1. Cd<sub>2</sub>Hg<sub>2</sub>ZnSe<sub>5</sub> (space group I-4m2), (1 0 0) facet, d<sub>slab</sub> = 6.4 Å: HSE06 E<sub>surf</sub> 0.28 J/m2
2. La<sub>2</sub>Ir<sub>4</sub>GaSi<sub>3</sub> (space group P-4m2), Ga<sub>Si</sub> (q = 0) center (5-fold site), supercell of 30 atoms: PBEsol D(E) averaged from about 0.4 eV below to about 0.4 eV above E<sub>F</sub> 0.551 states/eV per atom
3. SnGe<sub>2</sub>Si<sub>3</sub>C<sub>2</sub> (space group Pm): r2SCAN volume per atom 17.5 Å3/atom
4. Co<sub>3</sub>Ni<sub>2</sub>O<sub>8</sub> (space group C2/m), (1 0 0) facet, d<sub>slab</sub> = 13.3 Å: r2SCAN+rVV10 (remark: doubtful: it includes the strain energy of another functional's geometry) E<sub>surf</sub> 1.19 J/m2
5. Ti4SnN2O (space group P-6m2), neutral N interstitial, 32-atom cell: r2SCAN D(E) averaged from about 0.4 eV below to about 0.4 eV above E<sub>F</sub> 0.464 states/eV per atom
6. AgNb3O8 (space group Cm), S substituting for O (site 7 of 8), 12.5% S: HISS calculated largest spacing between adjacent energy levels near the Fermi level 3.266 eV, calculated highest occupied to lowest unoccupied eigenvalue gap 3.266 eV
7. LaNiAl<sub>4</sub>Ge<sub>2</sub> (space group R-3m): HISS D(E) averaged from about 0.4 eV below to about 0.4 eV above E<sub>F</sub> 0.173 states/eV per atom
8. ZnV<sub>2</sub>O<sub>6</sub> (space group C2), Te<sub>V</sub> center, on 1 of 8 sublattice sites: PBEsol0 calculated largest spacing between adjacent energy levels near the Fermi level 2.284 eV, calculated highest occupied to lowest unoccupied eigenvalue gap 1.663 eV, net spin magnetisation per cell 1 μB, highest spin magnetic moment among all atomic sites 0.192 μB; vs measured: undoped ZnV2O6 (C2/m): band gap 2.09 eV (powder, diffuse reflectance)
9. RhPd (space group P-3m1): HSE06 D(E) averaged from about 0.2 eV below to about 0.2 eV above E<sub>F</sub> 1.078 states/eV per atom, mean magnitude of the group velocity on the Fermi surface 3.924 10⁵ m/s
10. TaVPt<sub>6</sub> (space group P4/mmm), Pt<sub>Ta</sub> (q = 0) center, supercell of 32 atoms: r2SCAN+rVV10 D(E) averaged from about 0.4 eV below to about 0.4 eV above E<sub>F</sub> 0.666 states/eV per atom, spin polarization ratio near the Fermi energy 40.66 %, net spin magnetisation per cell 5.703 μB, highest spin magnetic moment among all atomic sites 1.907 μB
11. Ba<sub>3</sub>LaY<sub>3</sub>O<sub>9</sub> (space group R3): PBEsol volume per atom 17.3 Å3/atom
12. Pd<sub>2</sub>Al (space group Pnma), (0 0 1) facet, d<sub>slab</sub> = 11.7 Å: r2SCAN calculated bandgap energy 0.00 eV